We ran HSE06+D3 on NbSe₂I₂ (P-1) and found that its calculated VBM–CBM gap is 1.65 eV.

We ran HSE06 on CaBiO₂Cl (R-3m) and found that its calculated VBM–CBM gap is 3.18 eV.

When ordered RbI₀.₂₅Cl₀.₇₅ (Im-3m) is calculated with DD-r2SCANH with spin-orbit coupling, the calculated VBM–CBM gap is 7.08 eV.

When Cs₂BeTiO₄ (F-43m) is calculated with HSE06, the calculated VBM–CBM gap is 6.08 eV.

We ran HSE06 on ScGaS₃ (Cmc2₁) and found that its calculated VBM–CBM gap is 2.65 eV.

We ran HSE06 on Ba2HfZrO6 (Fm-3m) and found that its calculated VBM–CBM gap is 4.91 eV.

When Pt₂B (P6₃/mmc) is calculated with r2SCAN+rVV10, the calculated VBM–CBM gap is 0.00 eV.

When NaLuO₂ (I4₁/amd) is calculated with HSE06, the calculated VBM–CBM gap is 5.73 eV.

We ran HSE06 on lanarkite-type Pb₂O(SeO₄) and found that its calculated VBM–CBM gap is 3.67 eV.

When UMoO₄F₄ (P321) is calculated with HSE06, the calculated VBM–CBM gap is 4.55 eV.

When Ca(NH2)2 (I41/amd) is calculated with an optimally tuned hybrid, the calculated VBM–CBM gap is 5.91 eV.

When Th(HPO₃)₂ (P-3m1) is calculated with DD-r2SCANH with spin-orbit coupling, the calculated VBM–CBM gap is 9.04 eV.

We ran HSE06+D3 on BiSbCl6 (R3) and found that its calculated VBM–CBM gap is 4.03 eV.

We ran DD-r2SCANH with spin-orbit coupling on gallium antimonate (GaSbO₄) (P-42₁m) and found that its calculated VBM–CBM gap is 3.68 eV.

When ZnGaON (Pmc2₁) is calculated with HSE06, the calculated VBM–CBM gap is 1.82 eV.

We ran HSE06 on elpasolite cesium sodium scandium chloride and found that its calculated VBM–CBM gap is 5.55 eV.

When Ta2MoAu (Fm-3m) is calculated with r2SCAN+rVV10, the calculated VBM–CBM gap is 0.00 eV.

We ran r2SCAN+rVV10 on ordered K₀.₄Na₀.₆N₃ (C2/m) and found that its calculated VBM–CBM gap is 4.60 eV.

Experimentally, BiCuW2O8 (P-1) has a smallest direct gap of 1.95 eV (triclinic, powder, UV-vis absorption). We ran HSE06 on BiCuW₂O₈ (P-1) and found that its calculated VBM–CBM gap is 2.28 eV.

When Cu2BeS2 (P41212) is calculated with HSE06, the calculated VBM–CBM gap is 2.07 eV.

We ran HSE06 on NbOCl2F (Cmc21) and found that its calculated VBM–CBM gap is 2.81 eV.

Experiment gives MgSiO3 (enstatite, Pbca) a band gap of 8.8 eV (300 K, normal-incidence specular reflectance). When akimotoite (magnesium metasilicate) (R-3) is calculated with HSE06, the calculated VBM–CBM gap is 8.14 eV.

When alpha-hafnium nitride bromide is calculated with r2SCAN+rVV10, the calculated VBM–CBM gap is 2.51 eV.

We ran HSE06 on TlCa₂BiO₆ (R3) and found that its calculated VBM–CBM gap is 1.79 eV.

We ran HSE06 on Cs2Cu4O3 (C2/m) and found that its calculated VBM–CBM gap is 2.35 eV.

When NaAs₄O₆Cl (R3m) is calculated with vdW-DF3-opt2, the calculated VBM–CBM gap is 3.34 eV.

When Ni₉Sn₂Te₂ (I4mm) is calculated with r2SCAN, the calculated VBM–CBM gap is 0.00 eV.

When ordered Ba₀.₅Sr₀.₅Te (R-3m) is calculated with HSE06, the calculated VBM–CBM gap is 2.32 eV.

We ran PBE on LaYRu4 (P-3m1) and found that its calculated VBM–CBM gap is 0.00 eV.

Measurements on RuSb2 (Pnnm) find a band gap of 0.29 eV (marcasite, single crystal, electrical resistivity). When marcasite-type RuSb2 (Pnnm) is calculated with PBE, the calculated VBM–CBM gap is 0.00 eV.

When scandium oxysulfide (Sc₂O₂S) (P6₃/mmc) is calculated with HSE06, the calculated VBM–CBM gap is 3.19 eV.

When LiSr2Cu3Se4 (P21/m) is calculated with HSE06, the calculated VBM–CBM gap is 1.88 eV.